Calculated properties

GGA-PBEsol run on Rb4SeSO6 (P3m1, trigonal) (remark: doubtful) finished: direction-averaged hole mass mh (harmonic mean) = 4.725 m0
BEEF-vdW run on tungsten niobium carbide (W3NbC4) (Amm2, orthorhombic) finished: electronic density of states near the Fermi level (within about 0.2 eV) = 0.414 states/eV per atom
vdW-DF3-opt1 run on alpha-nitrogen (Pa-3, cubic), at a pressure of 1.5 GPa (remark: without LO-TO splitting) finished: ω_max(Γ) = 2379 cm⁻¹; vs experimental value: N2 (Pa-3) at ambient pressure: highest zone-centre phonon = 2328 cm⁻¹ (Raman)
GGA-PBEsol run on CsMgSbBr6 (P312, trigonal) finished: polycrystalline shear modulus in the Voigt-Reuss-Hill approximation = 4.75 GPa, modulus of elasticity (Hill average) = 12.75 GPa, elastic stiffness constant C11 = 23.74 GPa, elastic stiffness constant C12 = 12.59 GPa, elastic stiffness constant C13 = 9.69 GPa
GGA-PBEsol run on Ga2AlPSb2 (P3m1, trigonal), uniaxially strained by +1.5% along [1-100] finished: atomic volume = 26.1 A^3/atom
PET-OMat-S (machine-learned potential) run on Sc4IrAg3 intermetallic (P4/mmm, tetragonal) finished: bulk modulus B0 = 93 GPa
GGA-PBEsol run on LaRu2Ga3 intermetallic (P6/mmm, hexagonal) finished: intrinsic resistivity at 300 K = 39.7 μΩ·cm
GGA-PBEsol run on potassium zirconium ruthenium oxide (K2ZrRuO6) (Amm2, orthorhombic) finished: atomic volume = 15.2 A^3/atom
HSE run on strontium calcium gold phosphide (SrCaAuP) (F-43m, cubic) finished: calculated Eg^dir = 0.966 eV, direction-averaged hole mass mh (harmonic mean) = 0.152 m0, polycrystalline shear modulus in the Voigt-Reuss-Hill approximation = 26.20 GPa, modulus of elasticity (Hill average) = 67.14 GPa, elastic stiffness constant C11 = 118.2 GPa, elastic stiffness constant C12 = 17.63 GPa
r²SCAN run on Hf3NbCN3 (Immm, orthorhombic) finished: atomic volume = 11.6 A^3/atom
r²SCAN run on Pb4S2SeTe (I-4m2) finished: ΔHf = -0.60 eV atom⁻¹
GGA-PBEsol run on KAgSiF6 (P312) finished: polycrystalline shear modulus in the Voigt-Reuss-Hill approximation = 9.02 GPa, modulus of elasticity (Hill average) = 24.23 GPa, elastic stiffness constant C11 = 59.04 GPa, elastic stiffness constant C12 = 44.68 GPa, elastic stiffness constant C13 = 12.45 GPa
SevenNet-0 (machine-learned potential) run on Cs2BaCl2Br2 (I4/mmm, tetragonal) finished: ΔHf = -2.18 eV atom⁻¹
GGA-PBEsol run on W3Nb intermetallic (Ama2, orthorhombic) finished: intrinsic resistivity at 300 K = 31.3 μΩ·cm
r2SCAN+SOC run on PdTe5 (P2/m) finished: atomic volume = 29.8 A^3/atom
optB88-vdW run on ordered Ga0.25In0.75As (P2/m, monoclinic), at a pressure of 6 GPa finished: electronic density of states near the Fermi level (within about 0.2 eV) = 0.369 states/eV per atom